We ran r2SCAN on iron incorporated on the zinc sublattice (next to 3 S and 1 Se) in trigonal ordered ZnSe0.5S0.5 (#156) (1 in 16) and found that its lattice constant a is 3.904 Å, its lattice constant c is 12.82 Å, its mean distance from the doped site to its 4 nearest neighbours is 2.387 Å and its change in volume per atom is 0.061 %.
When gallium incorporated on the zinc sublattice in monoclinic ordered Mg0.5Zn0.5O (#8) (under -1.5% of biaxial strain in the (10-10) plane ({211} on the underlying cubic axes), 1 in 9) is calculated with PBEsol, the lattice constant a is 5.719 Å, the lattice constant b is 3.186 Å, the lattice constant c is 5.538 Å, the mean distance from the doped site to its 4 nearest neighbours is 1.883 Å and the change in volume per atom is 0.520 %.
We ran PBE on tetragonal EuAl4 (#139) and found that its lattice constant a is 4.334 Å, its lattice constant c is 11.22 Å, its density is 4.096 g/cm³, its mean distance to the nearest neighbour is 2.743 Å and its shortest distance between two atoms is 2.544 Å. In the lab, EuAl4 (I4/mmm) shows a = 4.399, c = 11.174 Å (tetragonal BaAl4/ThCr2Si2 type, 300 K, powder X-ray diffraction) and a density of 3.997 g/cm³ (X-ray density).
We ran PBE on B3P2Sb (P3m1) and found that its lattice constant a is 3.394 Å and its lattice constant c is 8.352 Å.
We ran PBE on orthorhombic Sc4AlInN6 (#65) and found that its lattice constant a is 4.498 Å, its lattice constant b is 13.46 Å, its lattice constant c is 4.491 Å, its density is 4.955 g/cm³, its mean distance to the nearest neighbour is 2.177 Å and its shortest distance between two atoms is 2.106 Å.
We ran PBEsol on GeSi5 (Imm2) and found that its lattice constant a is 3.876 Å, its lattice constant b is 11.62 Å, its lattice constant c is 5.475 Å, its density is 2.870 g/cm³, its mean distance to the nearest neighbour is 2.361 Å and its shortest distance between two atoms other than H is 2.353 Å.
When trigonal Hg2MgTe3 (#156) is calculated with PBEsol, the lattice constant a is 4.603 Å and the lattice constant c is 11.18 Å.
We ran PBE on a sheet of TiCl3 and found that its lattice constant a is 6.078 Å and its height between the outermost atoms is 2.819 Å.
When barium incorporated on the yttrium sublattice (site 1 of 3) in rhombohedral Y3LuO6 (#146) (1 in 9) is calculated with PBE, the lattice constant a is 5.812 Å, the lattice constant c is 15.27 Å, the mean distance from the doped site to its 6 nearest neighbours is 2.698 Å and the change in volume per atom is 3.032 %.
When Na2PtH4 (I4/mmm) is calculated with PBEsol, the lattice constant a is 5.189 Å, the lattice constant c is 6.646 Å, the density is 4.548 g/cm³, the mean distance to the nearest neighbour is 1.887 Å and the mean distance from Na to its 8 nearest neighbours is 2.482 Å. Measurements on it find a = 5.274, c = 6.788 Å (powder diffraction).
We ran PBE on niobium incorporated on the zirconium sublattice in monoclinic zirconium(IV) oxide (25% Nb) and found that its lattice constant a is 5.154 Å, its lattice constant b is 5.209 Å, its lattice constant c is 5.365 Å, its mean distance from the doped site to its 7 nearest neighbours is 2.136 Å and its change in volume per atom is -1.776 %.
When lead incorporated on the thallium sublattice in orthorhombic thallium monochloride (#63) (under -0.5% of biaxial strain in the (100) plane, 12.5% Pb) is calculated with PBEsol, the lattice constant a is 4.192 Å, the lattice constant b is 11.82 Å, the lattice constant c is 4.640 Å, the mean distance from the doped site to its 9 nearest neighbours is 3.200 Å and the change in volume per atom is -0.505 %.
When zincblende cadmium monoxide is calculated with PBEsol, the lattice constant a is 5.066 Å, the density is 6.559 g/cm³, the mean distance to the nearest neighbour is 2.194 Å and the shortest distance between two atoms is 2.194 Å. When CdO (cubic, Fm-3m) is measured, the density is 8150 kg/m³ (298 K).
When SnSeS (Imma) is calculated with r2SCAN, the lattice constant a is 7.471 Å, the lattice constant b is 7.690 Å, the lattice constant c is 10.62 Å, the density is 5.000 g/cm³, the mean distance to the nearest neighbour is 2.630 Å and the shortest distance between two atoms is 2.592 Å.
We ran PBEsol on hexagonal W2MoN3 (#187) (under +2% of biaxial strain in the (0001) plane) and found that its lattice constant a is 2.901 Å and its lattice constant c is 8.471 Å.
When orthorhombic Ta2WSi6 (#21) is calculated with PBE, the lattice constant a is 4.738 Å, the lattice constant b is 8.293 Å, the lattice constant c is 6.558 Å, the density is 9.205 g/cm³, the mean distance to the nearest neighbour is 2.563 Å and the shortest distance between two atoms is 2.547 Å.